SevenNet-l3i5 (machine-learned potential) predicts that Al2ScInN4 (space group P3m1) has a volume of 13 Å³/atom. LDA predicts that Mo4S3Se5 (space group Pm) has a calculated electronic band gap of 0.7 eV. LDA gives Cs2Pb2Cl3Br3 (space group Pmmm) (+2.4% uniaxial strain along [010], other dimensions held) a me* of 0.21 m_e. PBEsol predicts that a two-dimensional structure of FeCr2InO4I4 (remark: not the ground state) has a maximum local spin moment of 3.758 Bohr magnetons. revPBE gives In6ZrBa (space group P4/mmm) (remark: doubtful: it includes the strain energy of another functional's geometry) a formation energy of -0.2 eV/atom. MACE-MPA-0 (machine-learned potential) predicts that Cd2SrSi2 (space group P-3m1) has a volume of 26 Å³/atom. PET-MAD-S 1.6+D3(BJ) (machine-learned potential) predicts that MgCaF2I2 (space group R-3m) has a lowest optical-branch frequency at the BZ center (negative for an imaginary mode) of -158.5 cm⁻¹. WC predicts that a two-dimensional structure of GST124 (GeSb2Te4) has an electron affinity χ of 4.2 eV. PBE gives CoAl3 (space group Pm-3m) (-3% uniaxial strain along [111]) a volume of 13 Å³/atom. PBEsol+U predicts that HfGeSi2O8 (space group Immm) (on the lattice of HfSnSi2O8) has a me* of 0.31 m_e. PBE predicts that a two-dimensional structure of tungsten disulfide (WS2) has an a-axis lattice constant of 3.187 angstrom, an average nearest-neighbor distance of 2.420 angstrom and a distance between the outermost atomic planes of 3.143 angstrom. PBE predicts that CsW2O6 (space group Fd-3m) (-1% biaxial strain in the (001) plane) has a volumetric mass density of 7.047 g/cm3, an average nearest-neighbor distance of 2.086 angstrom, a d_min(Cs–first shell) of 3.253 angstrom, a maximum first-shell Cs–neighbour separation r_max of 3.311 angstrom and an ε⊥ (normal to the (001) plane) of 0.701 %. r²SCAN predicts that lanthanum hexaboride (LaB6) (space group Pm-3m) (uniaxial strain ε = -1.5% along [001]) has a density of electronic states g(E) within roughly 0.2 eV on either side of the Fermi level of 0.121 states/eV per atom, a strain energy per atom of 3.697 meV per atom and a uniaxial stress (tension positive) of -7.632 GPa. PBEsol gives a two-dimensional structure of WSeTe an in-plane ⟨Y2D⟩ of 109.7 N/m. PET-OMAD-S (machine-learned potential) gives Ta2C3 (space group Pnma) a volume of 11 Å³/atom. PBE gives Ga4CoZr (space group Cmcm) a formation energy of -0.4 eV/atom. PBEsol predicts that KBaHfNbO6 (space group F-43m) has a volume of 13 Å³/atom. PBE gives NiVAs2 (space group Pmn21) (-0.8% uniaxial strain along [100]) a density of electronic states g(E) within roughly 0.2 eV on either side of the Fermi level of 0.524 states/eV per atom, a spin polarization ratio near the Fermi energy of -48.66 % and a maximum local spin moment of 0.982 Bohr magnetons. SevenNet-l3i5 (machine-learned potential) predicts that CoRh (space group Fd-3m) has a G_Hill of 82.61 GPa, a Hill Young's modulus EH of 212.5 GPa, a maximum zone-centre phonon frequency ω_max of the modelled cell of 296.3 cm⁻¹, a total energy with respect to the R-3m-ordered phase of 4.911 meV per atom, a VRH Poisson's ratio of 0.286 and a longitudinal wave velocity of the polycrystalline aggregate of 5.078 km s⁻¹. PBEsol+U predicts that Ba2TiSnO6 (space group Amm2) (+2.4% uniaxial strain along [001], other dimensions held) has a me* of 0.35 m_e. revPBE gives MgZnGe2O6 (space group Cm) (on the lattice of MgZnSi2O6) a calculated electronic band gap of 2.1 eV. PBE gives lead hafnate (PbHfO3) (space group I4/m) a volumetric mass density of 8.180 g/cm3, an average nearest-neighbor distance of 2.030 angstrom, an a-axis lattice constant of 13.33 angstrom, a c lattice constant of 3.966 angstrom and an average distance from the Hf site to its 4 nearest neighbors of 2.009 angstrom. PBE predicts that ZnAl (space group Cm) (+1% biaxial strain in the (001) plane) has a density of electronic states g(E) within roughly 0.2 eV on either side of the Fermi level of 0.312 states/eV per atom, a strain energy per atom of 0.294 meV per atom and an avg. in-plane stress (+ = tension) of 0.501 GPa. Experiment gives unstrained LiIO3 (P63) an electronic permittivity of 3.61 (in the basal plane, measured optical dielectric tensor) and a refractive index of 1.86 (single crystal). Experiment gives unstrained LiIO3 (α, P63) a size of the birefringence of 0.15 (single crystal, approximate, no - ne). PBEsol gives alpha-lithium iodate (uniaxial strain ε = +1% along [0001]) a lowest optical-branch frequency at the BZ center (negative for an imaginary mode) of 108.6 cm⁻¹, a direction-averaged optical dielectric constant of 4.037, a polarization-averaged long-wavelength refractive index of 2.009 and an extraordinary minus ordinary refractive index of -0.129. GFN1-xTB (tight binding) predicts that Nb2W2Se7Te (space group P3m1) (remark: without LO-TO splitting) has a highest phonon wavenumber at q = 0 (without LO–TO splitting) of 297 cm⁻¹. LDA predicts that AlHf2Be2Sb (space group P-6m2) has a density of electronic states g(E) within roughly 0.2 eV on either side of the Fermi level of 0.164 states/eV per atom. PBE gives Ag3Ni (space group Cmmm) a lowest optical-branch frequency at the BZ center (negative for an imaginary mode) of 43.14 cm⁻¹. vdW-DF-cx predicts that NbZrSe4 (space group P-3m1) has a density of electronic states g(E) within roughly 0.2 eV on either side of the Fermi level of 0.475 states/eV per atom. HSE06@PBE gives Bi3AsSeTe5 (space group Cm) (using the Bi3SbSeTe5 cell parameters) a calculated electronic band gap of 0.9 eV. LDA gives Zr2Ti2Si3Ge (space group Pm) (+1.2% biaxial strain in the (100) plane) a density of electronic states g(E) within roughly 0.2 eV on either side of the Fermi level of 0.335 states/eV per atom, a strain energy per atom of 3.993 meV per atom and an avg. in-plane stress (+ = tension) of 3.310 GPa. mBJ predicts that SnHf2SiO8 (space group Cmm2) (biaxially strained by +1.5% in the (010) plane) has a me* of 0.56 m_e. Experimentally, InP (F-43m) has a Poisson's ratio of 0.36, a Knoop hardness of 5.4 GPa and a longitudinal speed of sound of 4.99 km/s. PBEsol predicts that WZ indium phosphide has a C13 of 36.63 GPa, a C33 of 130.1 GPa, a C44 of 26.43 GPa, a VRH Poisson's ratio of 0.294, a theoretical Vickers hardness (Hv, empirical model) of 4.818 GPa and a longitudinal wave velocity of the polycrystalline aggregate of 4.785 km s⁻¹.